V4InSiC2 (space group P-6m2) (on the lattice of V4InGaC2) was studied in HSE06 hybrid DFT, where its average DOS within approximately ±0.2 eV of the Fermi level equals 0.422 states/eV per atom.

SnPbZn2SeTe3 (space group Pm, no. 6) was studied in DFT-LDA, where its wavenumber of the lowest-lying optical phonon at the Brillouin zone centre (negative if imaginary) equals 30.93 1/cm.

Ru4NiPdAl4 (space group Amm2, no. 38) was studied in r2SCAN meta-GGA, where its average DOS within approximately ±0.4 eV of the Fermi level equals 0.972 states/eV per atom and its maximum phonon frequency at Γ (simulation cell) equals 368.4 1/cm.

BaIrGeO6 (space group P312) was studied in r2SCAN meta-GGA (remark: not the ground state), where its net magnetic moment μ equals 0.33 μB/atom.

Within HISS, CoAlSi (space group P21/m, no. 11) is found to have a calculated band-gap energy of 0.00 eV.

Within HSE06 hybrid DFT, PtAuAl2 (space group Fm-3m, no. 225) (in the PtPdAl2 lattice) is found to have a calculated band-gap energy of 0.00 eV.

Y3CuSnS7 (space group P63, no. 173) (ε_biax = +3% in the (0001) plane, all other strains zero) was studied in r2SCAN meta-GGA, where its average nearest-neighbor distance ⟨d_NN⟩ equals 2.435 angstrom, its shortest Cu nearest-neighbour distance equals 2.231 angstrom and its d_max from Cu to its first coordination shell equals 2.231 angstrom.

Within HSE06 hybrid DFT, Lu2PdAg (space group P4/mmm) (+1.5% uniaxial strain along [110]) (remark: without LO-TO splitting) is found to have a maximum zone-center phonon frequency (no LO-TO splitting) of 126 1/cm.

rhombohedral Bi2Te3 (space group R-3m, no. 166) (under uniaxial strain of -3% in the [11-20] direction) was studied in r²SCAN+D3(BJ), where its c lattice constant equals 31.77 angstrom, its ρ_calc equals 7.689 g cm⁻³, its average nearest-neighbor distance ⟨d_NN⟩ equals 3.082 angstrom, its shortest Bi nearest-neighbour distance equals 3.042 angstrom, its d_max from Bi to its first coordination shell equals 3.250 angstrom and its average transverse strain equals 0.996 %. As measured, unstrained Bi2Te3 (R-3m) has a density of 7.5 g/cm³ (solid at its melting point). As measured, unstrained Bi2Te3 (trigonal, layered, R-3m) has a = 4.38, c = 30.36 Å.

GaAl2P3 (space group Imm2) (+2% uniaxial strain along [100]) was studied in DFT (PBEsol), where its calculated minimum direct band gap equals 1.805 eV.

PbS (space group P21/m) was studied in r2SCAN meta-GGA (remark: without LO-TO splitting), where its maximum zone-center phonon frequency (no LO-TO splitting) equals 263 1/cm. Experiment gives PbS (Fm-3m) a highest zone-centre phonon of 65.04 cm⁻¹ (300 K, zone-centre TO phonon).

Within SG4, B5N3PAs (space group Imm2, no. 44) (sheared by +1.5% between the [001] and [100] axes) is found to have a ΔE vs. the undeformed cell of 1.416 meV per atom and a τ_shear of 3.690 GPa.

Within PET-OMat-S (machine-learned potential), HfTiTaSn (space group P4mm, no. 99) is found to have a V/N of 19.7 Å³/atom.

Ni6BSn2 (space group Fm-3m) was studied in HSE12, where its K_0 equals 183 GPa.

CaMg2Te3 (space group C2/m, no. 12) was studied in r2SCAN meta-GGA, where its maximum phonon frequency at Γ (simulation cell) equals 265.4 1/cm.

Cs2RbTlCl4 (space group I4/mmm, no. 139) (under uniaxial strain of -1% in the [001] direction) was studied in r2SCAN meta-GGA, where its wavenumber of the lowest-lying optical phonon at the Brillouin zone centre (negative if imaginary) equals -52.54 1/cm.

Rh2Ni2Mg3In (space group Fmmm, no. 69) was studied in PBEsol+DMFT, where its largest long-lived d-shell local moment in the paramagnetic state equals 0.039 μ_B, its maximum equal-time d-shell moment equals 1.006 μ_B and its effective mass enhancement equals 1.198.

ordered Sc0.5In0.5N (space group Pmma, no. 51) was studied in HSE06 hybrid DFT, where its calculated minimum direct band gap equals 2.176 eV.

Within MS1, Y2HfZrN2O4 (space group C2) (remark: doubtful: it includes the strain energy of another functional's geometry) is found to have a formation energy from the elements of -2.91 eV per atom.

Within r²SCAN+D3(BJ), AcF2I (space group P-3m1, no. 164) (under uniaxial strain of -2.4% in the [1-100] direction) (remark: without LO-TO splitting) is found to have a maximum zone-center phonon frequency (no LO-TO splitting) of 347 1/cm.

Cs2Ga2BiAsO (space group Cm, no. 8) was studied in DFT (PBEsol) (remark: doubtful), where its hole eff. mass (directional harmonic avg.) equals 0.419 m0.

MgMoS4 (space group P2/c, no. 13) was studied in PET-OMAD-S (machine-learned potential), where its V/N equals 19.8 Å³/atom.

Within SevenNet-l3i5+D3(BJ) (machine-learned potential), ordered InP0.2As0.8 (space group I-4m2, no. 119) ((001)-plane biaxial strain: -1.2%) is found to have a wavenumber of the lowest-lying optical phonon at the Brillouin zone centre (negative if imaginary) of 39.09 1/cm.

Within HSE06 hybrid DFT, Pt2CoIn (space group P4/mmm) is found to have a transverse sound velocity v_t of the polycrystalline aggregate of 2.042 km/s and a θ_D^el of 272.9 K.

MgS (space group R3m) (on the lattice of MgSe) was studied in DD-RSH-CAM, where its calculated minimum direct band gap equals 4.608 eV.

Sn6SiO8 (space group F-43m, no. 216) (sheared by +2.25% between the [110] and [001] axes) was studied in r2SCAN meta-GGA, where its ΔE vs. the undeformed cell equals -5.876 meV per atom and its τ_shear equals 0.451 GPa.

KAlSiO4 (space group I-4, no. 82) was studied in DFT (PBEsol), where its hole eff. mass (directional harmonic avg.) equals 2.500 m0, its G_VRH equals 17.88 GPa, its Young's modulus E in the Hill approximation equals 48.41 GPa, its elastic stiffness constant C11 equals 117.8 GPa and its elastic stiffness constant C12 equals 10.67 GPa.

TeSe2 (space group C2, no. 5) (under uniaxial strain of -0.8% in the [010] direction) was studied in HSE06+D3, where its wavenumber of the lowest-lying optical phonon at the Brillouin zone centre (negative if imaginary) equals 96.07 1/cm.

SrBa3S4 (space group Cmmm) was studied in r2SCAN meta-GGA, where its V/N equals 31.8 Å³/atom.

w-BN (sheared by +0.75% between the [11-20] and [1-100] axes) was studied in PET-OMat-S (machine-learned potential), where its wavenumber of the lowest-lying optical phonon at the Brillouin zone centre (negative if imaginary) equals 454.5 1/cm.

Within DFT (PBEsol), KB3S5 (space group P1, no. 1) (remark: doubtful) is found to have a hole eff. mass (directional harmonic avg.) of 4.326 m0.

Within r2SCAN meta-GGA, MgRhZn (space group Amm2, no. 38) ((100)-plane biaxial strain: +3%) is found to have a calculated band-gap energy of 0.00 eV.